| Compound | Space group | System | experiment | Method | Result |
|---|---|---|---|---|---|
| orthorhombic AlAsGaSb | #25 | Fe dopant on a Ga site, 25% Fe | - | DFT (PBE) | lattice constant a 4.167 Å; lattice constant b 4.230 Å; lattice constant c 5.986 Å; mean distance from the doped site to its 4 nearest neighbours 2.511 Å; change in volume per atom -1.563 % |
| YCoGa5 | P4/mmm | - | a = 4.213, c = 6.793 Å (HoCoGa5-type tetragonal, single crystal, 296 K, single-crystal X-ray diffraction) | DFT (PBE) | lattice constant a 4.229 Å; lattice constant c 6.843 Å |
| tetragonal GeHfO$_8$TiZr | #82 | Bi dopant on a Hf site, 1 in 4 | - | DFT (PBEsol) | lattice constant a 4.919 Å; lattice constant c 10.54 Å; mean distance from the doped site to its 8 nearest neighbours 2.311 Å; change in volume per atom 1.772 % |
| orthorhombic BaO$_3$Zr | #65 | under +0.8% of biaxial strain in the (110) plane | - | DFT (PBE) | lattice constant a 5.948 Å; lattice constant b 6.027 Å; lattice constant c 4.262 Å |
| MoN | P63/mmc | W substituting for Mo (site 1 of 2), 6.25% W | - | DFT (r2SCAN) | lattice constant a 2.846 Å; lattice constant c 11.40 Å; mean distance from the doped site to its 6 nearest neighbours 2.119 Å; change in volume per atom 0.127 % |
| Si3C5 | Cm | - | - | rev-vdW-DF2 | lattice constant a 11.83 Å; lattice constant b 3.015 Å; lattice constant c 5.206 Å; density 2.587 g/cm³; mean distance to the nearest neighbour 1.592 Å; β of the conventional cell 93.71 ° |
| tetragonal BiGa$_2$Sb | #122 | - | - | DFT (PBE) | lattice constant a 6.355 Å; lattice constant c 12.56 Å |
| V6IrCo | Pm-3 | - | - | DFT (PBEsol) | lattice constant a 4.667 Å |